Computed values

According to r2SCAN+rVV10, AgInSe2 (R-3m) (-0.75% uniaxial strain along [1-100]) has a density of states N(E) averaged over approximately E_F ± 0.2 eV of 0.227 states/eV per atom, an average electron speed at the Fermi level of 3.617 10⁵ m/s, an energy difference ΔE with respect to the unstrained lattice of 0.313 meV per atom and a uniaxial tensile stress (negative in compression) of -0.604 GPa.

According to PET-OMat-S (machine-learned potential), ScGa4AlP6 (P3m1) has a formation energy of -0.5 eV/atom.

According to DFT (r2SCAN), CsMgSbBr6 (P312) (at 6 GPa) (remark: without LO-TO splitting) has a maximum zone-center phonon frequency (no LO-TO splitting) of 293 cm⁻¹.

According to DFT (r2SCAN), SrV2PdS8 (P-3) has a hole eff. mass (directional harmonic avg.) of 0.999 mₑ.

At the HSE06+D3(BJ) level, Sr2AsPS6 (R3) shows a calculated energy gap of 3.5 eV.

According to DFT (r2SCAN), W (Im-3m) (+1% uniaxial strain along [111], other dimensions held) has a density of states N(E) averaged over approximately E_F ± 0.2 eV of 0.400 states/eV per atom, an average electron speed at the Fermi level of 8.502 10⁵ m/s, an intraband plasma frequency ω_p (isotropic average) of 7.412 eV, a basal-plane Drude plasma energy ħω_p of 7.433 eV, a bare c-axis plasma frequency ω_p,c of 7.370 eV and a product of resistivity and electron mean free path, averaged over directions of 9.074 10⁻¹⁶ Ω m². As measured, W (Im-3m) has a product of resistivity and mean free path of 10.1 10⁻¹⁶ Ω m² (film, by Fuchs' model, Fuchs-Sondheimer fit of resistivity against thickness). As measured, unstrained W (Im-3m) has a plasma energy of 6.41 eV (Drude fit by eye to infrared optical constants) and a plasma energy of 6.2 eV (295 K, Drude fit).

At the DFT-PBEsol level, WCrN (P4/nmm) shows an atomic volume of 10 Å³/atom.

At the DFT (r2SCAN) level, In4SbAs5 (Imm2) (on the lattice of In4GaAs5) (remark: without LO-TO splitting) shows a maximum zone-center phonon frequency (no LO-TO splitting) of 248 cm⁻¹.

According to DFT (r2SCAN), Ca3Cu2Zn2P4 (P-3m1) (-1.5% uniaxial strain along [0001]) has an atomic volume of 18 Å³/atom. Experimentally, unstrained Ca3Cu2Zn2P4 (P-3m1) has a volume of 18.71 Å³/atom (diffraction).

According to DFT-PBEsol, In3AlBi4 (P-43m) has an atomic volume of 36 Å³/atom.

At the r2SCAN+D3(BJ) level, InGaAlVAs4 (Pm) (+2.4% uniaxial strain along [100]) shows an atomic volume of 24 Å³/atom.

According to DFT (r2SCAN), alpha-cristobalite SiO2 (P41212) (+2% uniaxial strain along [001]) (remark: without LO-TO splitting) has a maximum zone-center phonon frequency (no LO-TO splitting) of 1208 cm⁻¹. In the lab, unstrained SiO2 (P41212) shows a highest zone-centre phonon of 1196 cm⁻¹ (powder, infrared spectroscopy).